Computed values

* manganese zinc silicide (MnZnSi) in P4/nmm: SevenNet-0 (machine-learned potential) (remark: not the ground state; without LO-TO splitting) ω_max(Γ) 357 cm⁻¹
* Ga₂B₄As₃Sb₃ in P3m1: PET-MAD-S 1.6 (machine-learned potential) volume 19 Å^3/atom
* intermetallic NiPt in R-3m, under biaxial strain of +2.25% in the (10-10) plane, other dimensions fixed: r²SCAN DOS within ~0.2 eV of E_F 0.579 states/eV per atom, mean magnitude of the group velocity on the Fermi surface 5.619 10⁵ m/s, degree of spin polarisation around E_F -35.78 %, maximum site-projected spin moment 1.032 Bohr magnetons, ΔE vs. the undeformed cell 19.98 meV/atom, mean in-plane stress (negative in compression) 9.977 GPa [measured: unstrained Ni0.5Pt0.5 (alloy, Fm-3m): ordered moment 0.28 μB (for Ni, magnetic diffuse neutron scattering)]
* LiAsF₆ in Fm-3m: PET-MAD-S 1.6 (machine-learned potential) volume 13 Å^3/atom
* ordered GeSe₀.₅Te₀.₅ in R-3m: r2SCAN+SOC (remark: doubtful: it includes the strain energy of another functional's geometry) E_f -0.1 eV atom⁻¹
* gold copper gallium selenide (AuCuGa₂Se₄) in I-42m: SOGGA bulk elastic modulus 71 GPa
* Sr₄GeTeI₂ in P2/m: PBEsol frequency of the lowest Γ-point optical mode (negative values denote imaginary frequencies) 37.91 cm⁻¹
* ruthenium silicide (Ru₂Si) in Fm-3m: rev-vdW-DF2 E_f 0.0 eV atom⁻¹
* intermetallic WPt₅ in P-62m: EAM (force field) volume 16 Å^3/atom
* barium titanium oxide (Ba₃Ti₂O₇) in Fmm2, -1.5% [010] uniaxial strain: rigid-ion Morse (force field) (remark: doubtful) ΔE vs. the undeformed cell 1.364 meV/atom, uniaxial normal stress (compression negative) -2.095 GPa
* CdZn₄S₃Se₂ in R3m, same cell size and shape as MgZn₄S₃Se₂: r2SCAN+D3(BJ)-ATM theoretical energy gap 1.8 eV
* CsCu₃SSe in P3m1: MS0 orientationally averaged effective hole mass (harmonic average) 0.608 m₀